DFT results

Task: estimate the HSE06@PBE result for the (010) facet of ordered In₀.₅Al₀.₅GaS₃ in Cm (5.5 Å film).
Answer: calculated smallest direct gap 2.735 eV

Q: What does rev-vdW-DF2 give for the (010) surface of CoNiGe2 in Pmc21 (17.9 Å film)?
A: The calculated band gap is 0.00 eV.

Q: What does rVV10 give for the (111) facet of fluorite-type cobalt disilicide in Fm3̄m (15.5 Å film)?
A: The work function is 5.19 eV.
When CoSi2 (Fm-3m) is measured, the work function is 4.77 eV (photoemission in ultrahigh vacuum).

Q: What does DFT-PBE give for the (010) facet of VSi in Amm2 (6.0 Å film)?
A: The density of states within about 0.2 eV of the Fermi level is 0.705 states/eV per atom.

Task: estimate the rVV10 result for ordered Sn₀.₂₅Ge₀.₇₅I₂ in R3̄m.
Answer: shear modulus (Hill average) 8.59 GPa, Young's modulus (Hill average) 22.35 GPa, elastic constant C11 35.77 GPa, elastic constant C12 13.03 GPa, elastic constant C13 11.28 GPa and elastic constant C33 27.61 GPa

Task: estimate the DFT-PBE result for a neutral lithium antisite on the aluminum site in AlYLiSi₂ in Imm2 (35-atom cell, from the pure elements).
Answer: formation energy 0.02 eV

Q: What does DFT-PBE give for the (010) facet of nickel trialuminide in C2/m (5.6 Å film)?
A: The work function is 4.35 eV.

Q: What does PBE+D3(BJ) give for AuSbTe₂ in R3m?
A: The density of states within about 0.2 eV of the Fermi level is 0.592 states/eV per atom and the mean Fermi velocity is 8.140 10⁵ m/s.

Q: What does PET-OMAD-S (machine-learned potential) give for hexagonal diamond tin in P6₃/mmc?
A: The volume is 34.8 Å³/atom.
In the lab, Sn (I41/amd) shows a volume of 27.05 Å³/atom (diffraction).

Q: What does DFT-PBE give for the (001) facet of BiZn in Pbca (12.7 Å film)?
A: The mean distance to the nearest neighbour is 2.694 Å, the distance between the film's outermost nuclei is 10.60 Å and the shortest distance between two atoms is 2.587 Å.

Q: What does DFT (LDA) give for AlB2-type niobium diboride?
A: The density of states within about 0.2 eV of the Fermi level is 0.331 states/eV per atom and the mean Fermi velocity is 8.337 10⁵ m/s.

Task: estimate the PET-OMat-S (machine-learned potential) result for cadmium diarsenide in I4₁22.
Answer: volume 26.6 Å³/atom

Q: What does DFT-PBEsol give for CuInO2 in R3m?
A: The lattice constant a is 3.426 Å, the lattice constant c is 15.88 Å, the density is 6.491 g/cm³, the mean distance to the nearest neighbour is 2.049 Å and the shortest distance between two atoms is 1.991 Å.

Q: What does HSE06@PBE give for Al₅NP₄ in Imm2?
A: The calculated smallest direct gap is 1.324 eV.

Q: What does DFT-HSE06 give for an atomically thin sheet of tin monoxide in Pnma (1 layer)?
A: The calculated smallest direct gap is 3.701 eV.
Measurements on bulk SnO (P4/nmm) find a smallest direct gap of 2.27 eV.

Q: What does DFT-r2SCAN give for a neutral aluminum antisite on the nickel site in AlCuNi in P3m1 (27-atom cell) (remark: doubtful: the average over energy may be far from the value at the Fermi level itself, and can even change the other way)?
A: The density of states within about 0.4 eV of the Fermi level is 0.504 states/eV per atom.

Q: What does DFT-PBE give for Sr substituting for Ba in BaPbZr2O6 in Pmm2 (1 in 4)?
A: The substitution energy is 0.04 eV.

Q: What does DFT-PBEsol give for ordered In₀.₅Ga₀.₅AlO₃ in Cm?
A: The hole mass (harmonic mean over directions) is 2.634 m_e.

Task: estimate the rev-vdW-DF2 result for Sn₅Sb in Cm (remark: doubtful: it includes the strain energy of another functional's geometry).
Answer: formation energy 0.05 eV/atom

Task: estimate the DFT-PBEsol result for a (010)-cut slab of AlIn₃Sc₂N₆ (about 10 Å thick (on the ordered crystal's own axes), with Sb for the outermost N).
Answer: mean distance to the nearest neighbour 2.249 Å, height between the outermost atoms 11.86 Å and distance from a replaced site to the nearest atom of the rest of the film 2.833 Å

Task: estimate the PET-OMat-S (machine-learned potential) result for a neutral arsenic interstitial in B₃Al₃P₅As in Pmm2 (24-atom cell, from the pure elements).
Answer: formation energy 3.31 eV

Q: What does DFT-PBEsol give for the (010) facet of Ti₂CSi in Pmc2₁ (9.4 Å film)?
A: The density of states within about 0.2 eV of the Fermi level is 0.620 states/eV per atom.

Q: What does DFT-PBE give for MoTiC in P3m1?
A: The formation energy is -0.49 eV/atom.

Q: What does DFT-PBEsol give for 6H-Ta₂Ba₄O₉ in P6₃/m?
A: The formation energy is -3.04 eV/atom.

Q: What does DFT-PBEsol give for a neutral copper vacancy in a sheet of CdCuAsBr (36-atom cell)?
A: The height between the outermost atoms is 4.203 Å, the mean outward shift of the defect site's first shell of neighbours is -0.647 Å and the largest shift of a host atom is 0.648 Å.

Q: What does DFT-PBEsol give for GaB3N2P2 in Cm?
A: The volume is 11.0 Å³/atom.

Q: What does PET-OMAD-S (machine-learned potential) give for Ga₃AlIn₈P₁₂ in P1?
A: The shear modulus (Hill average) is 33.21 GPa, the Young's modulus (Hill average) is 85.87 GPa, the highest zone-centre vibration of the computed cell is 412.1 cm⁻¹, the energy of mixing from In2GaP3 and In2AlP3 in the Cm structure is 0.169 meV/atom, the Poisson's ratio (Hill average) is 0.293 and the Vickers hardness (empirical estimate) is 5.014 GPa.

Task: estimate the DFT-PBEsol result for CoW in P6̄m2.
Answer: magnetic moment 0.19 μB/atom

Q: What does PBE+D4 give for an atomically thin sheet of Ga₆Te₃SeS₂ (remark: doubtful)?
A: The ionization potential is 5.62 eV.

Q: What does RPBE give for the (001) facet of karrooite (magnesium dititanate) in Cmcm (15.2 Å film)?
A: The ionization potential is 5.70 eV.

Task: estimate the vdW-DF-cx result for SnSTe in P3m1.
Answer: volume 26.9 Å³/atom

Task: estimate the DFT (LDA) result for ordered Hf₀.₅Zr₀.₅Cl₄ in P2.
Answer: formation energy -2.18 eV/atom